Within r²SCAN+rVV10, NaLu2AgO4 (P-3m1) is found to have a mass per unit volume of 7.95 g/cm^3, a formation energy ΔE$_{cp}$ relative to the most competing phases of 13 meV atom⁻¹ and an E$_{coh}$ of 5.88 eV/atom.

Dy3CdO2(BH4)2Br4F (Pm) was studied in r²SCAN+rVV10, where its mass per unit volume equals 5.46 g/cm^3 and its formation energy ΔE$_{cp}$ relative to the most competing phases equals 35 meV atom⁻¹.

Within r2SCAN meta-GGA, trigonal Ni$_{48}$Ag$_{13}$Ge$_{17}$ (No. 143) (remark: the magnetic order is undecided) is found to have a net spin moment of 0.02 Bohr magnetons per atom.

Hf15Pb6C10 (C2/m) was studied in r2SCAN meta-GGA, where its mass per unit volume equals 12.92 g/cm^3, its formation energy ΔE$_{cp}$ relative to the most competing phases equals 14 meV atom⁻¹, its E$_{coh}$ equals 6.91 eV/atom and its density of states at the Fermi energy equals 0.28 per eV per atom.

In experiments on NaV6O15 (C2/m), the formation enthalpy is -1200 kcal/mol (298 K). Within r2SCAN meta-GGA, triclinic NaV$_6$O$_{15}$ (No. 2) is found to have an E$_{form}$ of -2.52 eV/atom.

Within HSE06 hybrid DFT, hexagonal CdB$_2$O$_4$ (No. 173) is found to have a net spin moment of 0.00 Bohr magnetons per atom.

When HfTiO4 (orthorhombic alpha-PbO2 type, disordered, Pbcn) is measured, the formation enthalpy is -2034 kJ/mol (powder, 298 K, oxide-melt solution calorimetry with tabulated oxide enthalpies). monoclinic HfTiO$_4$ (No. 13) was studied in HSEsol, where its E$_{form}$ equals -3.50 eV/atom.

orthorhombic CsLi$_3$I$_4$ (No. 63) was studied in r2SCAN meta-GGA, where its bulk modulus equals 15 GPa.

Within r2SCAN meta-GGA, Rb2Sr2GeNb2O10 (I4/mmm) is found to have a theoretical minimum direct band gap of 2.31 eV.

trigonal BiNi$_2$Re$_2$SbO$_{14}$ (No. 143) was studied in r²SCAN+U+rVV10, where its E$_{form}$ equals -1.48 eV/atom.

Within the study of a defect (r²SCAN, against HSE06's band edges), a Na$_{Mg}$ center in monoclinic Mg$_{17}$AlTe$_{18}$ (No. 10) is found to have a formation energy of the dopant with the Fermi level at midgap of -0.18 eV.

Within r²SCAN+rVV10, Ni7PtGa16S32 (Cm) is found to have a volume of 19.5 Å^3/atom.

the (10$\bar{1}$2) hexagonal YCoSi$_2$ surface (No. 194) (spin-restricted) was studied in r2SCAN meta-GGA, where its work function φ equals 4.22 eV.

orthorhombic HfMoCo$_2$Si$_2$ (No. 26) was studied in r²SCAN+rVV10 (remark: the magnetic order is undecided), where its site magnetic moment (max.) equals 0.41 μ_B, its μ_0M_s equals 0.00 T, its modulus of the electron spin polarization P(E$_F$) equals 0.00 % and its E(lowest non-FM order) − E(FM) equals -4 meV per magnetic atom.

AlGeTaO6 (P42nm) was studied in r²SCAN+rVV10, where its shear modulus μ equals 141 GPa and its Young's modulus equals 355 GPa.

monoclinic Ca$_2$Ni$_3$O$_8$ (No. 12) was studied in r²SCAN+U, where its volume equals 11.0 Å^3/atom.

Cu2Ge2Te3 (R-3m) was studied in r2SCAN meta-GGA, where its net spin moment equals 0.00 Bohr magnetons per atom.

A H$_{i}$ center in monoclinic Ni$_3$Sn$_4$ (No. 12) was studied in r2SCAN meta-GGA, where its binding energy (BE) of one additional H atom equals -0.49 eV, its ΔV$_{rel}$(H_i) equals 4.6 Å^3 and its net spin moment change of the simulation cell after inserting one hydrogen atom equals 0.00 μ_B.

As measured, MoO3 (orthorhombic, Pnma) has a density of 4.69 g/cm³. monoclinic MoO$_3$ (No. 15) was studied in DFT-LDA, where its mass per unit volume equals 4.32 g/cm^3 and its formation energy ΔE$_{cp}$ relative to the most competing phases equals 63 meV atom⁻¹.

monoclinic NaSr$_5$Zn$_6$O$_{12}$ (No. 4) was studied in r2SCAN meta-GGA (remark: the magnetic order is undecided), where its site magnetic moment (max.) equals 0.17 μ_B, its μ_0M_s equals 0.03 T and its modulus of the electron spin polarization P(E$_F$) equals 41 %.

the (10$\bar{1}$4) rhombohedral Th$_2$GeTe surface (No. 166) was studied in DFT (PBEsol), where its work function φ equals 3.36 eV.

Within r2SCAN meta-GGA, orthorhombic Al$_2$SbO$_5$F (No. 62) is found to have a net spin moment of 0.00 Bohr magnetons per atom.

Within r2SCAN meta-GGA, tetragonal Hf$_2$PdN (No. 129) is found to have a bulk modulus of 198 GPa.

Within r2SCAN meta-GGA, tetragonal CsLi$_4$BaSrLaAl$_{12}$N$_{16}$ (No. 82) is found to have an E$_{form}$ of -1.30 eV/atom.

Within r2SCAN meta-GGA, tetragonal Ta$_{18}$Ru$_7$ (No. 139) is found to have a theoretical band-gap energy of 0.00 eV.

Within r²SCAN+rVV10, spinel ZnGa2O4 (Fd-3m) is found to have a volume of 10.2 Å^3/atom.

Ca4Al2Sb2Te3 (P63/mmc) was studied in r²SCAN+rVV10, where its mass per unit volume equals 4.21 g/cm^3 and its E$_{coh}$ equals 3.95 eV/atom.

monoclinic CuHg$_2$Cd$_8$MoTe$_8$Se$_4$ (No. 8) was studied in HSE06 hybrid DFT, where its theoretical band-gap energy equals 0.78 eV.

Within r²SCAN+rVV10, Fe4C13O12S4 (P-1) is found to have a mass per unit volume of 2.23 g/cm^3, a formation energy ΔE$_{cp}$ relative to the most competing phases of 321 meV atom⁻¹ and an E$_{coh}$ of 5.65 eV/atom.

Within r²SCAN+rVV10, the (10-12) surface of Zr5Bi3 (P63/mcm) is found to have a work function φ of 3.86 eV.

orthorhombic BiMg$_2$VO$_6$ (No. 62) was studied in r2SCAN meta-GGA, where its net spin moment equals 0.00 Bohr magnetons per atom.

Within r²SCANh, hexagonal Li$_2$MoN$_2$ (No. 194) is found to have an E$_{form}$ of -0.79 eV/atom.